crystal  space group  system  method  remark  result  experimental value
BaCO3  R3m  (11-20) surface, 10.8 Å film  PET-MAD-S 1.6 (machine-learned potential)  -  surface energy γ 0.55 J m-2  -
zinc tin trioxide (ZnSnO3)  C2/m  -  GGA-PBE  without LO-TO splitting  ω_max(Γ) 641 cm^-1  -
tetragonal lead(II) tungstate(0 0 1) surface  -  11.6 Å film  DFT-LDA  -  mean nearest-neighbour distance 1.906 Å; extent of the slab's atomic coordinates along the surface normal 10.40 Å; smallest interatomic separation 1.750 Å  -
LaIrSi3  I4mm  neutral vacant Si site (5-fold site), 45-atom cell  r2SCAN meta-GGA  -  density of states within about 0.4 eV of the Fermi energy 0.306 states/eV per atom  -
WReS2Te2  Pm  sheet, 2 layers  PBE+D3(BJ)  -  theoretical energy gap 0.00 eV  -
ZnN2H4Se  P21  Cd at the Zn position, 1 in 4  WC  -  theoretical largest Eg near the Fermi energy 2.422 eV; theoretical highest occupied to lowest unoccupied eigenvalue gap 2.422 eV  -
Li2AuSn(1 1 0) surface  F-43m  4.6 Å film  PET-OMat-S (machine-learned potential)  -  surface energy γ 0.58 J m-2  -
ordered GaS0.25Se0.75  Cm  -  r2SCAN+D3(BJ)  -  hole effective mass mh* harmonically averaged over directions 0.362 m_e  -
α-germanium monoselenide  -  sheet, 2 layers  HSE06@PBE  -  theoretical direct band gap 1.559 eV  GeSe (Pnma): smallest direct gap 1.52 eV (nanostructure, 4 layers, diffuse reflectance)
ZrNi  -  (001) film, about 8 Å thick, with Pt for the outermost Ni  revPBE  -  work function 4.07 eV  -
AuCuAl4  Cmme  (110) surface, 11.0 Å film  EAM (force field)  -  surface energy γ 1.03 J m-2  -
ordered Ge0.3Si0.7  P1  neutral Si self-interstitial, 30-atom cell, Ge-rich  PET-OMAD-S (machine-learned potential)  -  formation energy E_f 3.29 eV  -
palladium diselenide (PdSe2)  Pa-3  (0 0 1) slab, 12.4 Å film  GGA-PBE  -  mean nearest-neighbour distance 2.477 Å; extent of the slab's atomic coordinates along the surface normal 11.07 Å; smallest interatomic separation 2.407 Å  -
ordered Sb2S1.5Se1.5  P21/m  Cd at the Sb position (6-fold site), 12.5% Cd  PBE+D3(BJ)  -  theoretical largest Eg near the Fermi energy 0.724 eV; theoretical highest occupied to lowest unoccupied eigenvalue gap 0.000 eV  Sb2S1.5Se1.5 (alloy, Pnma): band gap 1.33 eV (nanostructure, optical absorption)
Ti6CP5  P2/m  -  r2SCAN meta-GGA  -  density of states within about 0.4 eV of the Fermi energy 0.525 states/eV per atom  -
GeSiO4  P-421m  Sn substituting for Ge, 1 in 4  optB88-vdW  doubtful: it includes the strain energy of another functional's geometry  energy of substitution 1.07 eV  -
ZnSe  -  (11-20) film, about 8 Å thick, with Te for the outermost Se  HSE06 hybrid DFT  -  theoretical direct band gap 3.103 eV  -
1T-hafnium(IV) selenide  P-3m1  sheet, 4 layers  HSE06 hybrid DFT  -  theoretical energy gap 1.02 eV  bulk HfSe2 (P-3m1): band gap 1.1 eV
magnesium scandium sulfide (MgSc2S4)  I41/amd  Ti at the Sc position, 1 in 8  DFT-LDA  doubtful: the moment doesn't fit the electron count, so bands are partly filled on this k-mesh  net spin magnetisation per cell 0.818 μB; largest atomic spin magnetic moment 0.499 μB  -
TiV7Al4C4  Pm  Nb at the vanadium position (site 7 of 7), 14.3% Nb  SCAN  -  density of states within about 0.4 eV of the Fermi energy 0.499 states/eV per atom  -
Nb2Si3C5  Imm2  -  PET-MAD-S 1.6 (machine-learned potential)  -  arithmetic mean of the Voigt and Reuss shear moduli 88.88 GPa; modulus of elasticity (Hill average) 228.4 GPa; VRH Poisson's ratio 0.285  -
ordered Cd0.5Mg0.5Ga2O4  F-43m  -  SevenNet-0 (machine-learned potential)  -  mean atomic volume 11.4 Å³/atom  -
LiBiCl2Br2  Cmmm  sheet, 5 layers  PBE+D3(BJ)  -  cleaving energy 0.24 J m-2  -
Zr5CN4  C2/m  -  GGA-PBEsol  -  mean atomic volume 12.0 Å³/atom  -